Simulation summary

Within r2SCAN meta-GGA, tetragonal CePt3B (#99) is found to have a bulk modulus B_0 of 177 GPa. In experiments on CePt3B (P4mm), the bulk modulus is 155 GPa (synchrotron powder XRD in a diamond anvil cell with He).
Within r²SCAN+rVV10, berlinite (AlPO4) (P3121) is found to have a bulk modulus B_0 of 38 GPa. Experimentally, it has a bulk modulus of 36 GPa (berlinite, single crystal, isothermal, K' assumed 4, diamond anvil cell XRD).
orthorhombic Na2MgSi2O6 (#43) was studied in r2SCAN meta-GGA, where its bulk modulus B_0 equals 65 GPa.
monoclinic LuScSiO5 (#15) was studied in r2SCAN meta-GGA, where its bulk modulus B_0 equals 128 GPa.
Within r²SCAN+rVV10, HfZrAu2Ga2 (P-6m2) is found to have a bulk modulus B_0 of 147 GPa.
monoclinic CuAlTeSe (#9) was studied in r²SCAN+rVV10, where its bulk modulus B_0 equals 66 GPa.
Within r2SCAN meta-GGA, double perovskite NaLa2IrO6 is found to have a bulk modulus B_0 of 114 GPa.
rhombohedral Co2Ge3Se3 (#148) was studied in r2SCAN meta-GGA, where its bulk modulus B_0 equals 106 GPa.
Within r2SCAN meta-GGA, skutterudite NiSb3 is found to have a bulk modulus B_0 of 79 GPa.
triclinic LaMo6Se4S4 (#1) was studied in r2SCAN meta-GGA, where its bulk modulus B_0 equals 80 GPa.
hexagonal SrPd6Sb4 (#187) was studied in r2SCAN meta-GGA, where its bulk modulus B_0 equals 112 GPa.
Within r2SCAN meta-GGA, rhombohedral Pd2Ag3 (#166) is found to have a bulk modulus B_0 of 133 GPa.
Within r2SCAN meta-GGA, Ba (Im-3m) is found to have a bulk modulus B_0 of 8 GPa. In the lab, it shows a bulk modulus of 10.3 GPa (bcc, 298 K, annealed).
Within r2SCAN meta-GGA, YTaC2 (Pnma) is found to have a bulk modulus B_0 of 187 GPa.
orthorhombic ZrFeCo (#74) was studied in r2SCAN meta-GGA, where its bulk modulus B_0 equals 146 GPa.
Within r2SCAN meta-GGA, monoclinic Sr6Y2Al4O15 (#5) is found to have a bulk modulus B_0 of 103 GPa.